{"compound": "Ag1 Ba1 Ge1 Li1 Se4", "space_group": "I-4, no. 82", "system": "+3% axial strain in the [001] direction", "method": "WC", "volume [Å³/atom]": 26}
{"compound": "simple cubic tin", "method": "GGA-PBE", "mean distance to the nearest neighbour [Å]": 3.081, "lattice constant a [Å]": 3.081, "mean distance from the Sn site to its 3 nearest neighbours [Å]": 3.081}
{"compound": "C5 Ge3", "space_group": "P-43m, no. 215", "method": "r²SCAN", "remark": "without LO-TO splitting", "highest zone-center phonon frequency [cm-1]": 853}
{"compound": "wurtzite CdSe", "space_group": "P63mc", "system": "-2% uniaxial strain along [0001]", "method": "GGA-PBEsol", "lattice constant a [Å]": 4.324, "lattice constant c [Å]": 6.872, "density [g/cm³]": 5.713, "mean distance to the nearest neighbour [Å]": 2.623, "shortest distance from Cd to its first shell of neighbours [Å]": 2.623, "longest distance from Cd to its first shell of neighbours [Å]": 2.625, "expt.": "unstrained CdSe (hexagonal, P63mc): a = 4.309, c = 7.034 Å; unstrained CdSe (wurtzite, P63mc): density 5.6738 g/cm³ (298 K, X-ray density)"}
{"compound": "Al11 Ga1", "space_group": "Amm2, no. 38", "method": "r²SCAN", "calculated band gap [eV]": 0.0}
{"compound": "rock-salt NaF", "space_group": "Fm-3m", "system": "at 8 GPa", "method": "r²SCAN", "lattice constant a [Å]": 4.415, "density [g/cm³]": 3.242, "mean distance to the nearest neighbour [Å]": 2.207, "shortest distance from Na to its first shell of neighbours [Å]": 2.207, "longest distance from Na to its first shell of neighbours [Å]": 2.207, "change in volume [%]": -10.57, "expt.": "NaF (Fm-3m) at ambient pressure: a = 4.634 Å (powder, X-ray diffraction); NaF (villiaumite, cubic, Fm-3m) at ambient pressure: density 2.79 g/cm³"}
{"compound": "Ga1 In3 S1 Se3", "space_group": "P3m1, no. 156", "system": "[1-100], [0001] shear strain component = +6.75%", "method": "PET-OMAD-S+D3(BJ) (machine-learned potential)", "energy relative to the unstrained cell [meV/atom]": 3.951, "shear stress [GPa]": 0.222}
{"compound": "Ti2TaWAl8", "space_group": "Imm2", "method": "GGA-PBE", "remark": "doubtful: it includes the strain energy of another functional's geometry", "formation energy [eV/atom]": -0.3}
{"compound": "platinum diselenide", "system": "two-dimensional crystal", "method": "r²SCAN", "electron affinity [eV]": 4.4}
{"compound": "C5 Ti8", "space_group": "R-3m, no. 166", "system": "(0001) biaxial strain, ε_∥ = -2.25%, ε_⊥ = 0", "method": "GFN1-xTB (tight binding)", "energy relative to the unstrained cell [meV/atom]": 18.94, "mean in-plane stress, positive in tension [GPa]": -12.61}
{"compound": "AuCu3-type YIn3", "space_group": "Pm-3m", "method": "r²SCAN", "volume [Å³/atom]": 25, "expt.": "volume 24.33 Å³/atom (diffraction)"}
{"compound": "ordered Sn1.5Si3.5C", "space_group": "P3m1, no. 156", "system": "pressure: 8 GPa", "method": "GGA-PBEsol", "volume [Å³/atom]": 19}